First-principles data

Q: What does DFT-PBEsol give for Mn incorporated on the Al sublattice (Mn_Al) in 211 MAX phase V2AlC (1 in 8)?
A: The mean density of states in a window of roughly ±0.4 eV centred on EF is 0.580 states/eV per atom, the spin polarization P close to the Fermi level is -1.25 %, the total magnetic moment per cell is 2.178 Bohr magnetons and the largest on-site spin moment is 2.866 Bohr magnetons.

Task: estimate the DFT (r2SCAN) result for α-Cu3V2O8 (space group P-1).
Answer: lattice constant a 5.077 Å, lattice parameter b 5.427 Å and unit-cell parameter c 6.493 Å
In the lab, it shows a = 5.185, b = 5.345, c = 6.51 Å (triclinic, powder XRD, on the paper's own axes).

Task: estimate the MEAM (force field) result for Co6Cu (space group #12).
Answer: arithmetic mean of the Voigt and Reuss shear moduli 80.55 GPa, Young's modulus (Voigt–Reuss–Hill average) 211.8 GPa, isotropic Poisson ratio (VRH) 0.314, vL (polycrystal) 5.813 km/s, isotropic aggregate VS 3.025 km/s and ΘD (elastic) 449.9 K

Q: What does DFT (r2SCAN) give for a film with its surfaces parallel to the (10-10) planes of Sr6RhSb2 (about 8 Å thick (on the ordered crystal's own axes), with Ca for the outermost Sr)?
A: The vacuum work function is 2.78 eV.